Simulation summary

compound; symmetry; case; functional; aqueous decomposition free energy ΔG_pbx at 0 V and pH 14 [eV/atom]; fraction of non-O, non-H atoms dissolved or released as gas at pH 14 and 0 V [%]; Pilling–Bedworth ratio for the O-containing solids formed at pH 14 and 0 V
TiGeSb; P4/nmm; pH: 14; a Pourbaix diagram (r²SCAN, with tabulated energies of ions and oxides); 1.29; 33; 0.6